Calculated properties

- BaLaNiPO6 in Cm: GAM highest spin moment of any atom 1.539 μ_B
- BaF6Sn in No. 225, (111)-plane biaxial strain: +1.6%: HSE06 electron effective mass 0.68 mₑ
- ordered Cd0.8Zn0.2S in No. 119: BEEF-vdW (remark: doubtful) extinction coefficient at 589 nm 0.262
- HfSSe7Sn3 in No. 8, +0.5% [010] uniaxial strain: GW (G0W0@r²SCAN) computed energy band gap 0.6 eV
- AgBiSr in No. 187: HSE06 atomic volume 31 Å^3/atom; vs experimental value: AgBiSr (P63/mmc): volume = 29.10 Å³/atom (diffraction)
- AgAl2AuS4 in No. 17: PET-OMat-S+D3(BJ) (machine-learned potential) (remark: without LO-TO splitting) highest phonon wavenumber at q = 0 (without LO–TO splitting) 466 1/cm
- CdPb4S4Te in No. 87: r2SCAN electron effective mass 0.23 mₑ
- Cs2H5Ni in No. 123: HISS (remark: doubtful) computed energy band gap 0.4 eV
- RbK2CoF5 in P4/mbm: PBE+U magnetization M 0.3 μB/atom
- SSe2 in No. 5: TASK (remark: doubtful) electron effective mass 1.17 mₑ
- Ag4O8SiSnZn2 in No. 1, (100)-plane biaxial strain: -2.4%: HSE06 computed lowest direct band-gap energy E_dir 1.668 eV, total energy per atom referenced to zero strain 6.367 meV per atom, average of the two in-plane principal stresses (tension taken as positive) -2.776 GPa
- O2Se in No. 26: HSE06+D3 atomic volume 15 Å^3/atom; vs experimental value: O2Se (P42/mbc): volume = 14.65 Å³/atom (173 K, diffraction)
- BaCuPS4 in No. 82: TASK (remark: doubtful) orientationally averaged effective hole mass (harmonic average) 4.699 mₑ
- PdPtSi2 in No. 11: AM05 electronic density of states near the Fermi level (within about 0.2 eV) 0.244 states/eV per atom
- Cd4SSe2Te in No. 38: evGW@r²SCAN computed lowest direct band-gap energy E_dir 1.219 eV
- F4K2Mn in No. 69: LDA electron effective mass 0.54 mₑ
- Co5Fe7NiPt in No. 99, under an applied pressure of 10 GPa: r2SCAN relative volume change -4.484 %
- CdHgSSe in No. 156, (0001)-plane biaxial strain: -1.6%: Stillinger-Weber (force field) (remark: without LO-TO splitting) highest phonon wavenumber at q = 0 (without LO–TO splitting) 363 1/cm
- Mo5N3Nb in No. 156: HSE06 ΔEf -0.3 eV per atom
- Ga2STe2 in Imm2: DSH computed energy band gap 2.6 eV
- Co5Ni3Pt2 in No. 156: SevenNet-0 (machine-learned potential) atomic volume 12 Å^3/atom
- AgCu in No. 11, +1.5% strain along [001], no Poisson relaxation: r2SCAN computed energy band gap 0.0 eV
- Co5MgZr4 in No. 123: r2SCAN (remark: doubtful) electronic density of states near the Fermi level (within about 0.2 eV) 0.503 states/eV per atom, highest spin moment of any atom 1.430 μ_B
- Mo2SeTe7V2 in No. 156: rev-vdW-DF2 magnetization M 0.1 μB/atom